First-principles data

Measurements on AgCuS (stromeyerite, Cmcm) at ambient pressure find a density of 6.194 g/cm³ (X-ray density). Measurements on AgCuS (Cmcm) find a = 4.06, b = 6.66, c = 7.99 Å (diffraction, on the paper's own axes). Within PBEsol, copper silver sulfide in Cmcm, orthorhombic (pressure: 5 GPa) is found to have a cell parameter a of 3.970 angstrom, a c-axis length of 7.367 angstrom, a ρ_calc of 7.159 g cm⁻³, a mean NN distance of 2.287 angstrom, a d_min(Cu–first shell) of 2.207 angstrom and a maximum distance from Cu to its first-shell neighbors of 2.263 angstrom.
La2MnGa10 in I4/mmm was studied in PBE, where its cell parameter a equals 4.343 angstrom and its c-axis length equals 27.48 angstrom.
In experiments on Nd2NiO4 (I4/mmm), a = 3.81, c = 12.31 Å (K2MgF4 type). Nd2NiO4 (neodymium nickel oxide) in I4/mmm, tetragonal was studied in PBE (remark: not the ground state), where its cell parameter a equals 3.788 angstrom, its c-axis length equals 12.46 angstrom, its ρ_calc equals 7.640 g cm⁻³ and its mean NN distance equals 2.100 angstrom.
Within PBE+D3(BJ), Sn4S4Se3Te in P3m1, trigonal ([11-20] axis strained uniaxially by +1%) is found to have a cell parameter a of 3.772 angstrom, a c-axis length of 23.89 angstrom, a ρ_calc of 5.422 g cm⁻³, a mean NN distance of 2.668 angstrom, a d_min(Se–first shell) of 2.700 angstrom and a maximum distance from Se to its first-shell neighbors of 2.729 angstrom.
Experiment gives Sb2Te3 (R-3m) a density of 6.5 g/cm³ (300 K). Within PBEsol, diantimony tritelluride in C2/c, monoclinic is found to have a cell parameter a of 10.98 angstrom, a lattice parameter b of 7.809 angstrom, a c-axis length of 7.596 angstrom, a ρ_calc of 6.699 g cm⁻³, a mean NN distance of 2.894 angstrom and a lattice parameter β (conventional cell) of 107.6 °.
Experiment gives unstrained Cs2CdSe2O6 (R-3m) a = 5.825, c = 20.801 Å (298 K, diffraction). Within LDA, Cs2CdSe2O6 in R-3m, rhombohedral (ε_biax = -1.5% in the (10-10) plane) is found to have a cell parameter a of 5.784 angstrom, a c-axis length of 19.86 angstrom, a ρ_calc of 5.550 g cm⁻³, a mean NN distance of 1.997 angstrom, a d_min(Cd–first shell) of 2.290 angstrom and a maximum distance from Cd to its first-shell neighbors of 2.316 angstrom.
As measured, FeB (Pnma) has a = 5.502, b = 2.948, c = 4.06 Å (300 K, diffraction, on the paper's own axes). As measured, unstrained FeB (Pnma) has a density of 6.75 g/cm³. Within PBEsol, iron monoboride in Pnma, orthorhombic ([100] axis strained uniaxially by -3%) is found to have a cell parameter a of 5.157 angstrom, a lattice parameter b of 3.004 angstrom, a c-axis length of 3.964 angstrom, a ρ_calc of 7.212 g cm⁻³, a mean NN distance of 1.958 angstrom and a d_min(Fe–first shell) of 2.095 angstrom.
Within r2SCAN, Ta5NbC6 (tantalum niobium carbide) in C2/m, monoclinic ([100] axis strained uniaxially by -0.8%) is found to have a cell parameter a of 10.40 angstrom, a lattice parameter b of 3.173 angstrom, a c-axis length of 8.918 angstrom, a ρ_calc of 13.31 g cm⁻³, a mean NN distance of 2.221 angstrom and a d_min(C–first shell) of 2.215 angstrom.
A sheet of GeSb2SeTe3 was studied in PBE, where its cell parameter a equals 4.203 angstrom, its mean NN distance equals 2.937 angstrom, its distance between the outermost atomic planes equals 11.06 angstrom, its d_min(Se–first shell) equals 2.687 angstrom and its maximum distance from Se to its first-shell neighbors equals 2.687 angstrom.
NbVO4 (niobium vanadium oxide) in I4_1md, tetragonal ([001] axis strained uniaxially by -3%) was studied in PBEsol, where its cell parameter a equals 6.684 angstrom, its c-axis length equals 5.711 angstrom, its ρ_calc equals 5.412 g cm⁻³, its mean NN distance equals 1.947 angstrom, its d_min(V–first shell) equals 1.948 angstrom and its maximum distance from V to its first-shell neighbors equals 1.980 angstrom.
When unstrained YNbO4 (β-fergusonite, C2/c) is measured, the density is 5.57 g/cm³ (calculated from cell). yttrium orthoniobate in P2/c, monoclinic (ε_biax = -1.5% in the (010) plane) was studied in PBE, where its cell parameter a equals 5.058 angstrom, its lattice parameter b equals 5.574 angstrom, its c-axis length equals 5.262 angstrom, its ρ_calc equals 5.532 g cm⁻³, its mean NN distance equals 1.968 angstrom and its d_min(O–first shell) equals 1.863 angstrom.
Experimentally, La3InC (Pm-3m) has a = 5.197 Å. La3InC (lanthanum indium carbide) in Pm-3m, cubic was studied in PBEsol, where its cell parameter a equals 5.165 angstrom, its ρ_calc equals 6.549 g cm⁻³ and its mean NN distance equals 2.797 angstrom.
Within r2SCAN, Hf3ZrNb2N6 in P3m1 is found to have a cell parameter a of 3.176 angstrom, a c-axis length of 15.58 angstrom, a ρ_calc of 10.94 g cm⁻³ and a mean NN distance of 2.227 angstrom.
GeSi3C3Sn in Pm (at 5 GPa) was studied in LDA, where its cell parameter a equals 5.580 angstrom, its lattice parameter b equals 3.271 angstrom, its c-axis length equals 5.795 angstrom, its ρ_calc equals 4.892 g cm⁻³, its mean NN distance equals 1.950 angstrom and its d_min(C–first shell) equals 1.849 angstrom.
In the lab, TaB2 (P6/mmm) shows a = 3.088 Å (AlB2 type, X-ray diffraction) and a density of 12.54 g/cm³. Within PBE, AlB2-type tantalum diboride in P6/mmm, hexagonal is found to have a cell parameter a of 3.100 angstrom, a c-axis length of 3.327 angstrom, a ρ_calc of 12.15 g cm⁻³ and a mean NN distance of 2.008 angstrom.
NbMo in P2/m was studied in r2SCAN, where its cell parameter a equals 2.819 angstrom, its lattice parameter b equals 4.533 angstrom, its c-axis length equals 7.849 angstrom, its ρ_calc equals 9.383 g cm⁻³, its mean NN distance equals 2.714 angstrom and its lattice parameter β (conventional cell) equals 90.28 °.
Co2Ni2Cu4Al7 intermetallic in P3m1, trigonal (ε_biax = -1.2% in the (0001) plane) was studied in PBE, where its cell parameter a equals 4.002 angstrom, its c-axis length equals 15.09 angstrom, its ρ_calc equals 5.381 g cm⁻³, its mean NN distance equals 2.438 angstrom, its d_min(Al–first shell) equals 2.401 angstrom and its maximum distance from Al to its first-shell neighbors equals 2.957 angstrom.
In experiments on NaMgSb (P4/nmm), a = 4.653, c = 7.64 Å (diffraction). Within PBE, NaMgSb (sodium magnesium antimonide) in P4/nmm, tetragonal is found to have a cell parameter a of 4.658 angstrom, a c-axis length of 7.696 angstrom, a ρ_calc of 3.363 g cm⁻³, a mean NN distance of 3.010 angstrom, a d_min(Mg–first shell) of 2.914 angstrom and a maximum distance from Mg to its first-shell neighbors of 3.598 angstrom.
Within r2SCAN, WMo in Ama2 is found to have a cell parameter a of 5.034 angstrom, a lattice parameter b of 7.146 angstrom, a c-axis length of 7.148 angstrom, a ρ_calc of 14.45 g cm⁻³, a mean NN distance of 2.596 angstrom and a minimum distance from W to any other atom of 2.526 angstrom.
Within PBEsol, Li6NbAsO8 in P2, monoclinic is found to have a cell parameter a of 5.005 angstrom, a lattice parameter b of 5.937 angstrom, a c-axis length of 5.079 angstrom, a ρ_calc of 3.932 g cm⁻³, a mean NN distance of 1.931 angstrom and a lattice parameter β (conventional cell) of 109.2 °.
ordered In0.8Al0.2P in Imm2, orthorhombic (ε_biax = -2.4% in the (100) plane) was studied in PBE, where its cell parameter a equals 4.213 angstrom, its lattice parameter b equals 20.23 angstrom, its c-axis length equals 5.716 angstrom, its ρ_calc equals 4.371 g cm⁻³, its mean NN distance equals 2.466 angstrom and its d_min(In–first shell) equals 2.529 angstrom.
Experiment gives Y2CdS4 (Fd-3m) a = 11.216 Å (experimental value from ICSD) and a density of 3.94 g/cm³ (spinel, X-ray density). Within r2SCAN, spinel Y2CdS4 in Fd-3m, cubic is found to have a cell parameter a of 11.25 angstrom, a ρ_calc of 3.905 g cm⁻³, a mean NN distance of 2.617 angstrom, a d_min(S–first shell) of 2.569 angstrom and a maximum distance from S to its first-shell neighbors of 2.737 angstrom.
Within PBEsol, YMo4N5 (yttrium molybdenum nitride) in P4/mmm, tetragonal ([001] axis strained uniaxially by +3%) is found to have a cell parameter a of 7.238 angstrom, a c-axis length of 3.371 angstrom, a ρ_calc of 5.103 g cm⁻³, a mean NN distance of 1.941 angstrom, a d_min(Mo–first shell) of 1.895 angstrom and a maximum distance from Mo to its first-shell neighbors of 1.939 angstrom.
Within PBE+D3(BJ), Ga4TeSeS2 in P3m1, trigonal (ε_biax = +0.8% in the (0001) plane) is found to have a cell parameter a of 3.805 angstrom, a c-axis length of 15.76 angstrom, a ρ_calc of 4.620 g cm⁻³, a mean NN distance of 2.457 angstrom, a d_min(Se–first shell) of 2.492 angstrom and a maximum distance from Se to its first-shell neighbors of 2.492 angstrom.